First-principles data

Hf3TiSe8 (R-3m), on the lattice of Hf3ZrSe8 by r2SCAN+D3(BJ) → E_onset (α = 10 μm⁻¹) 1.524 eV, power reflection coefficient at 589 nm 45.18 %, optical constant n at 589 nm 3.511, k (589 nm) 2.295, optical constant n at 193 nm 1.933, k (193 nm) 1.597
Co5CuGa4 (No. 123) by GAM → density of states N(E) averaged over approximately E_F ± 0.2 eV 0.740 states/eV per atom, spin polarization near the Fermi level -54.78 %, largest local magnetic moment (spin contribution) 0.997 μB
CrFeH (No. 51) by DFT (PBEsol) → formation energy per atom -0.1 eV atom⁻¹
C2Cl4N3P (No. 63), -3% [001] uniaxial strain, lateral dimensions fixed by r2SCAN+rVV10 → directionally averaged hole effective mass (harmonic mean) 1.789 m_0, E_strained − E_unstrained 2.347 meV/atom, uniaxial normal stress (compression negative) -1.490 GPa
PuRh3 (No. 221), +1.2% biaxial strain parallel to (111) by r2SCAN+SOC → density of states N(E) averaged over approximately E_F ± 0.2 eV 2.696 states/eV per atom, average v_F 1.207 10⁵ m/s, E_strained − E_unstrained 4.435 meV/atom, average of the two in-plane principal stresses (tension taken as positive) 3.614 GPa
HfZr2S3Se3 (Cm) by r2SCAN+D3(BJ) → theoretical minimum direct energy gap 1.187 eV
Cu4Al2InBS8 (No. 5), -0.5% biaxial strain parallel to (001) by DD-r2SCANH → theoretical E_g 2.7 eV
MgHgCdS3 (No. 156) by DFT (LDA) → theoretical E_g 0.8 eV
CrTi2NbN4 (No. 8), uud state by BLYP (remark: doubtful: it includes the strain energy of another functional's geometry) → energy relative to the ferromagnetically initialized state 46.05 meV per Cr atom
Ru2Al3 (I4/mmm), at 2.5 GPa by BEEF-vdW → V/N 14 Å^3/atom
Cu2InO4 (No. 88) by DFT (r2SCAN) → a 5.507 Å, unit-cell edge length c 9.549 Å, ρ_calc 7.016 g/cm3, mean nearest-neighbour (NN) spacing 1.926 Å
V5MoC4 (No. 83) by GFN1-xTB (tight binding) (remark: without LO-TO splitting) → top zone-centre optical mode 1192 cm^-1
Heusler MnCo2Ge, +1.6% biaxial strain parallel to (001) by BLYP → net magnetic moment μ 1.3 μB per atom [measured: unstrained MnCo2Ge (Fm-3m): saturation moment per atom = 1.278 μB (saturation magnetisation)]
Ni8AuCoSn2 (No. 156) by DFT (PBEsol) → density of states N(E) averaged over approximately E_F ± 0.4 eV 1.169 states/eV per atom, spin polarization near the Fermi level -28.78 %, largest local magnetic moment (spin contribution) 1.614 μB
Cd3Zn3S2Se4 (P3m1) by PET-MAD-S 1.6 (machine-learned potential) → elastic constant C44 17.14 GPa, ν_VRH 0.339, longitudinal wave speed c_L in a polycrystal 4.077 km/s, v_t (polycrystal) 2.013 km/s, Θ_D (elastic) 231.3 K
CuNiPt6 (No. 139) by EAM (force field) (remark: without LO-TO splitting) → top zone-centre optical mode 223 cm^-1
Hf2Ir3Ni3 (No. 47), +1.5% biaxial strain parallel to (010) by DFT (r2SCAN) → V/N 14 Å^3/atom
CI2Se4 (No. 33), under 6 GPa by HSE06+D3 → maximum first-shell bond length around iodine 2.779 Å, change in cell volume -25.46 %
BaAgAlF6 (P312) by DFT (r2SCAN) → formation energy per atom -3.4 eV atom⁻¹
Al2B6N5P3 (No. 156) by DFT (r2SCAN) → a 2.953 Å, unit-cell edge length c 19.71 Å, ρ_calc 3.144 g/cm3, mean nearest-neighbour (NN) spacing 1.709 Å, distance from boron to the closest atom in its first coordination shell 1.555 Å, maximum first-shell bond length around boron 1.966 Å
Ba3BiO (No. 221) by hybrid DFT (HSE06) → density of states N(E) averaged over approximately E_F ± 0.2 eV 0.486 states/eV per atom
KScIn2Br6 (R3), R3 order with 60% unlike pairs by DFT (r2SCAN) → V/N 36 Å^3/atom
Ti2MnFeNi2Al2 (No. 115) by MACE-MPA-0 (machine-learned potential) → softest optical mode frequency at q = 0 (negative if unstable) 136.5 cm^-1
Al6Te2Se3S (P3m1) by r2SCAN+D3(BJ) → softest optical mode frequency at q = 0 (negative if unstable) 17.34 cm^-1